Simulation summary

gamma-tellurium dioxide, (100)-oriented surface, d_slab = 4.3 Å by HISS => computed smallest direct gap 5.492 eV [expt.: bulk TeO2 (alpha-TeO2 (paratellurite), P41212): smallest direct gap 3.79 eV (powder, diffuse reflectance spectroscopy)]
monoclinic W₂Mo₂Si₆GeC₉ (space group Pm, #6), short dopant–dopant distance by rev-vdW-DF2 => DOS near E_F (about ±0.4 eV) 0.371 states/eV per atom
RbGdO2 (space group R-3m), (11-20) surface, 5.3 Å film by LDA (remark: doubtful: it includes the strain energy of another functional's geometry) => surface formation energy 1.2 J/m^2
Cr4Al (space group I4/m), (110) surface, 18.1 Å film by PBEsol => DOS near E_F (about ±0.2 eV) 0.650 states/eV per atom